| Crystal | Symmetry | Case | Functional | Remark | Result | expt. |
|---|---|---|---|---|---|---|
| FeB-type manganese monoboride | - | - | r2SCAN+rVV10 | - | cell volume per atom 8.3 A^3/atom | volume 8.59 Å³/atom (300 K, diffraction) |
| spinel CoCr2O4 | Fd-3m | - | r²SCAN | - | total magnetic moment per atom 0.43 μB/atom | saturation moment per atom 0.0257 μB (spinel, 4 K) |
| yellow indium monochloride | - | - | PBE0 | - | theoretical band-gap energy 3.57 eV | - |
| xenotime yttrium(III) phosphate | - | - | r2SCANh | - | theoretical band-gap energy 7.58 eV | optical gap 8.55 eV (powder, 7 K, exciton peak in VUV luminescence excitation spectrum) |
| Eu2ZnGe2OS6 | P-421m | - | r2SCAN+rVV10 | - | cell volume per atom 22.1 A^3/atom | - |
| calcia (CaO) | - | single point on the r2SCAN geometry | G₀W₀@HSE06 | - | theoretical band-gap energy 6.88 eV | band gap 7.0 eV |
| cubic Laves phase GdIr<sub>2</sub> | - | - | vdW-DF3-opt2 | - | Gd spin moment 6.97 μ_B | - |
| scheelite zirconium orthogermanate | - | - | B3LYP | - | isotropic shear modulus 95.6 GPa; E<sub>iso</sub> 250 GPa; Poisson's ratio (polycrystalline average) 0.306; elastic stiffness c11 408 GPa; elastic stiffness c12 171 GPa; elastic stiffness c13 132 GPa | - |
| BaV6O11 | P63/mmc | - | PBE+D3 | in the listed cell's axes, as a mean over any domains of the calculated P6_3mc structure | elastic stiffness c11 345 GPa; elastic stiffness c12 152 GPa; elastic stiffness c13 123 GPa; elastic stiffness c33 226 GPa; elastic stiffness c44 87.7 GPa; elastic stiffness c66 96.2 GPa | - |
| CeNiC<sub>2</sub> | Amm2 | - | LDA | - | total magnetic moment per atom 0.00 μB/atom | - |
| 312 MAX phase Ti<sub>3</sub>GeC<sub>2</sub> | - | - | r2SCANh | - | total magnetic moment per atom 0.03 μB/atom | - |
| Pb<sub>5</sub>S<sub>2</sub>I<sub>6</sub> | C2/m | - | vdW-DF3-opt2 | - | cell length a 14.369 angstrom; b lattice parameter 4.444 angstrom; lattice parameter c 14.630 angstrom; lattice angle β 97.96 degrees | a = 14.338, b = 4.437, c = 14.552 Å (single crystal, single-crystal X-ray diffraction, on the paper's own axes) |
| Ho-211 (BaHo<sub>2</sub>CuO<sub>5</sub>) | - | - | revPBE | of the electrons alone, at long wavelengths | refractive index 2.50; birefringence 0.493 | - |
| orthorhombic dicobalt silicide | - | - | rVV10 | - | ΔH<sub>f</sub> -0.37 eV/atom | formation enthalpy -117.2 kJ/mol, or -0.4049 eV/atom (298 K) |
| EuIr<sub>2</sub>Si<sub>2</sub> | I4/mmm | - | r2SCAN0 | - | Debye temp. 388 K | Debye temperature 270 K (single crystal, calorimetric, low-temperature specific heat) |
| BaHgS2 | Pmc21 | - | LAK | - | ΔH<sub>f</sub> -1.31 eV/atom | - |